| formula | space group | case | method | volume per atom [Å^3/atom] | expt. |
|---|---|---|---|---|---|
| SnSi4CGe4 | Imm2, no. 44 | - | DFT-PBE | 21 | - |
| MgZn2O3 | P3m1, no. 156 | - | DFT-PBE | 12 | - |
| Fe3Pt2Ni3 | P4mm, no. 99 | [110] axis strained uniaxially by -3% | DFT-PBEsol | 12 | - |
| Rh2O3(II)-type In2O3 | - | - | DFT-r2SCAN | 12 | In2O3 (R-3c): volume 12.61 Å³/atom (diffraction) |
| Rh5Ni3 | Cmm2, no. 35 | - | PET-OMat-S (machine-learned potential) | 13 | - |
| SrSnS3 | P63mc, no. 186 | - | r2SCAN+rVV10 | 25 | - |
| HfSn3O8 | P2, no. 3 | - | MACE-MPA-0 (machine-learned potential) | 12 | - |
| AgIn | R-3m, no. 166 | - | PET-OMat-S (machine-learned potential) | 21 | - |